DFT results

GGA-PBEsol predicts that a sheet of GeSe has a calculated minimum vertical band gap of 1.118 eV. LDA+U predicts that ZnRh2O4 (Fd-3m) has a calculated minimum vertical band gap of 0.808 eV. In the lab, it shows a band gap of 2.1 eV (normal spinel, approximate; ligand-field gap). HSE06@PBE gives monoclinic BAlN₂ (C2) a calculated minimum vertical band gap of 4.025 eV. r²SCAN predicts that tetragonal In₃PAs₂ (I4̄m2) (biaxially strained by +1.5% in the (001) plane) has a calculated minimum vertical band gap of 0.256 eV. When unstrained In3PAs2 (alloy, F-43m) is measured, the band gap is 0.7 eV (0 K, transmission edge and photoluminescence). HSEsol gives a sheet of BiSBr (bismuth sulfobromide) (strained -1.5% along both in-plane axes) (remark: doubtful: the k-points may have missed a band edge, or a crossing of bands) a calculated minimum vertical band gap of 2.621 eV. HSE06 predicts that tetragonal CuZn₂ScSe₄ (I4̄2m) has a calculated minimum vertical band gap of 2.593 eV. GGA-PBE predicts that rhombohedral Y₂Sc₂Al₃N₇ (R3̄m) (biaxially strained by +1.2% in the (0001) plane) has a calculated minimum vertical band gap of 1.352 eV. HSE06@PBE gives cubic HfSiO₄ (hafnium silicate) (F4̄3m) (biaxially strained by -1% in the (001) plane) a calculated minimum vertical band gap of 6.367 eV. GW (G0W0 from PBEsol) gives trigonal SnSi₅C₆ (P3m1) a calculated minimum vertical band gap of 3.197 eV. GW (G0W0 from PBEsol) gives rock-salt lithium hydride (-2% uniaxial strain parallel to [111]) a calculated minimum vertical band gap of 4.706 eV. B3LYP gives trigonal ordered Cd₀.₅Hg₀.₅S₀.₅Se₀.₅ (P3m1) a calculated minimum vertical band gap of 0.998 eV. HSE06@PBE predicts that Na3BiO4 (Cmmm) (-0.8% biaxial strain in the (001) plane) has a calculated minimum vertical band gap of 2.463 eV. As measured, unstrained Na3BiO4 (monoclinic, P2/c) has a band gap of 2.61 eV (powder). GGA-PBE gives monoclinic ordered Ge₀.₇₅Si₀.₂₅O₂ (C2/m) a calculated minimum vertical band gap of 2.266 eV. GGA-PBE predicts that rhombohedral BiAlO₃ (R3m) has a calculated minimum vertical band gap of 3.063 eV. r²SCAN predicts that rhombohedral ScAlO₃ (scandium aluminate) (R3̄c) has a calculated minimum vertical band gap of 4.519 eV. HSE06@PBE predicts that rhombohedral Zr₃Ge₃N₈ (R3) (biaxially strained by -1% in the (0001) plane) has a calculated minimum vertical band gap of 3.562 eV. HSE06@PBE gives rhombohedral ordered Ga₀.₅Al₀.₅P₀.₅Sb₀.₅ (R3m) a calculated minimum vertical band gap of 0.885 eV. HSEsol gives wurtzite boron nitride a calculated minimum vertical band gap of 9.828 eV. Experimentally, BN (hexagonal (h-BN), P63/mmc) has a smallest direct gap of 6.4 eV (film, 300 K, photocurrent spectroscopy). r²SCAN gives stannite Cu₂HgSiTe₄ (I4̄2m) (+1.5% uniaxial strain parallel to [110]) a calculated minimum vertical band gap of 0.234 eV. GGA-PBE predicts that monoclinic Hf₃Si₃N₈ (Pm) has a calculated minimum vertical band gap of 2.223 eV. HSE06@PBE gives alpha-lithium oxide (biaxially strained by +2% in the (111) plane) a calculated minimum vertical band gap of 6.905 eV. GGA-PBEsol gives trigonal GaIn₂BN₄ (P3m1) a calculated minimum vertical band gap of 0.398 eV. HSE06 predicts that orthorhombic Ge₂Si (Pmn2₁) has a calculated minimum vertical band gap of 1.139 eV. PBE+D3(BJ) gives monoclinic ordered AlSe₀.₅S₀.₅ (Cm) a calculated minimum vertical band gap of 1.627 eV.